DFT results

Q: What does PBEsol give for Ni2AuSi (P4/mmm)?
A: The volume is 12.3 Å³/atom.

Q: What does r2SCAN give for indium(III) oxide (C2/m)?
A: The volume is 13.2 Å³/atom.
When In2O3 (R-3c) is measured, the volume is 12.61 Å³/atom (diffraction).

Q: What does r2SCAN+D4 give for RbLi₂PSe₃S (Cm)?
A: The volume is 24.7 Å³/atom.

Q: What does MS-B86bl give for silicon-III?
A: The volume is 18.3 Å³/atom.
Measurements on it find a volume of 18.26 Å³/atom (diffraction).

Q: What does HSE06 give for dicobalt germanide (Fm3̄m) (remark: doubtful)?
A: The volume is 13.0 Å³/atom.

Task: estimate the r2SCAN result for AgRhIrCa₂ (Cm).
Answer: volume 21.2 Å³/atom

Task: estimate the r2SCAN+D3(BJ) result for GaBi₂O₄F (C2/m).
Answer: volume 12.9 Å³/atom

Task: estimate the PBEsol result for Nb₂MoSi₂ (P4/mbm).
Answer: volume 15.1 Å³/atom